Computed values

Formula  Space group  Case  Functional  Theoretical band gap Eg [eV]  observed
Au1 Br2 K1  P6₃/mmc  lattice fixed to that of KAuCl₂  HISS+SOC  4.85  -
VNb2CN2  Amm2  -  HSE12s+SOC  0.00  -
Ag1 Cd2 Fe1  P4/mmm  +3% (001) biaxial strain, out-of-plane dimension fixed  HSE12s  0.00  -
Ge1 La1 Mn2 Si1  I4mm  -  PBEsol+DMFT  0.00  -
B2 Ga2 N1 Sr1  I4/mmm  -  HSE06  0.00  -
Ge1 Li2 S1 Se2  Imm2  -  LDA  0.16  -
Ag2 Se3 Si1  Cmc2₁  -  HSE06  1.57  -
C2 Nb3  P4/mbm  lattice fixed to that of Nb₃B₂  AM05  0.00  -
rock-salt sodium chloride  -  -  LDA  5.07  band gap 8.5 eV (NaCl type)
In1 N3 Sc2  Immm  uniaxially strained by +2% along [100]  r2SCANh  2.22  -
Cd1 F6 Pb1  R3̄  -  DD-RSH-CAM  7.53  -
Mo3Ir  Pm-3n  -1% uniaxial strain along [111]  mBEEF  0.00  unstrained Mo3Ir (Pm-3n): band gap 0 eV (a metal, no gap)
Ag1 Ni5  P4/mmm  -  r2SCAN  0.00  -
Pd6In3Tl2Ga  Cmmm  -  PBEsol  0.00  -
Ga3 N2 P1  Cmc2₁  lattice fixed to that of Ga₃AsN₂  LDA  1.58  -
Ni2 Te1 Y2  P6̄m2  biaxially strained by +2% in the (0001) plane  revTPSS  0.00  -
Ca1 H1 Mg1 P1  R3̄m  biaxially strained by +1% in the (112̄0) plane  HSE06  2.07  -
Au2 Ga2 Sc1 Y1  P3̄m1  -  HSE03  0.00  -
CsKCd2SPo2  Cm  +2.4% biaxial strain in the (001) plane  r2SCAN+rVV10  1.41  -
sodium metaborate  Cmc2₁  -  HSE06  5.91  -
Mo1 Nb1 W4  P1̄  -  LDA  0.00  -
211 MAX phase vanadium aluminum carbide  -  uniaxially strained by +1.5% along [11̄00]  HSE06  0.00  unstrained V2AlC (MAX phase, P63/mmc): band gap 0 eV (a metal, no gap)
YPdZnGa2  I-4m2  -  r2SCAN  0.00  -
Al1 Ga2 In2 P5  I4̄m2  -  HISS  2.48  -
Ag1 Cd1 Zr2  P4/mmm  lattice fixed to that of Zr₂AgZn  HSE06  0.00  -
delafossite copper gallium oxide  R3̄m  uniaxially strained by +0.8% along [0001]  HSE06  2.39  unstrained CuGaO2 (R-3m): band gap 2.55 eV (powder, optical absorption)
SrMgAgSn2  I-4m2  -1.5% uniaxial strain along [001]  HSE06  0.00  -
Al1 Hf4 In1  P6̄m2  lattice fixed to that of Sc₄InAl  LAK  0.00  -
CsInBr2  R-3m  +2.25% biaxial strain in the (0001) plane  r2SCAN  2.78  -
Hg3 S2 Te2 Zn1  Pmm2  biaxially strained by +1.2% in the (001) plane  HSE06  0.26  -
Al3 Cu1 Nb1 Ta1  R3m  -  LAK  0.00  -
Cu1 Rh1 Te4  P2/m  -  optB88-vdW  0.00  -